Simulation summary

At the HSE level, hexagonal CrSi2 shows a calculated band-gap energy of 1.41 eV. In the lab, CrSi2 (P6422) shows a band gap of 0.3 eV (approximate).
According to HSE, HgGaSe [No. 187] has a calculated direct band gap of 0.931 eV.
According to r²SCAN, Al3GaC2O2 [No. 42] ([010] axis strained uniaxially by +0.8%) (remark: without LO-TO splitting) has a maximum zone-center phonon frequency (no LO-TO splitting) of 825 1/cm.
According to evGW@r2SCAN, β-BaZrF6 (+3% biaxial strain in (001), no Poisson relaxation) has a calculated direct band gap of 11.86 eV.
At the r²SCAN level, CsSnTlCl6 [P312] shows a calculated band-gap energy of 1.66 eV.
At the BLYP level, SrCu2Te2 [No. 139] (remark: without LO-TO splitting) shows a maximum zone-center phonon frequency (no LO-TO splitting) of 124 1/cm.
At the BLYP level, L12 Fe3Ge (biaxially strained by +0.8% in the (001) plane) shows an average volume per atom of 12.8 A^3/atom. Measurements on unstrained Fe3Ge (P63/mmc) find a volume of 12.21 Å³/atom (diffraction).
At the GGA-PBEsol level, BaMgS2 [No. 59] shows an average volume per atom of 24.7 A^3/atom.
According to r²SCAN, chalcopyrite AgGaSe2 has an average volume per atom of 24.9 A^3/atom. In experiments on AgGaSe2 (I-42d), the volume is 24.26 Å³/atom (diffraction).
At the HSE level, Zn2HgAsI3 [No. 6] shows a calculated direct band gap of 1.595 eV.
At the HSE level, wurtzite SiGe [No. 186] shows an average volume per atom of 21.4 A^3/atom.
At the r2SCAN0 level, CsBe2Cl5 [C2] shows a calculated band-gap energy of 8.54 eV.